Calculated properties

Ba4Ge3S9Cl2 (space group P63) | MS2 | volume: 28.5 Å³/atom; vs observed: volume 27.96 Å³/atom (293 K, diffraction)
ZrSe3 (zirconium triselenide) (space group P21/m) | rVV10 | lattice constant a: 5.510 Å | lattice constant b: 3.810 Å | lattice constant c: 9.567 Å | cell angle β: 97.09 degrees; vs observed: a = 5.411, b = 3.749, c = 9.44 Å (on the paper's own axes)
bcc iron | BEEF-vdW | net moment: 2.32 μB/atom; vs observed: saturation moment per atom 2.2 μB (bcc, 0 K)
KNb3O8 (potassium triniobate) (space group Cmcm) | PBEsol, harmonic, on the crystal relaxed again in that (remark: without LO-TO splitting) | top optical phonon: 976 cm-1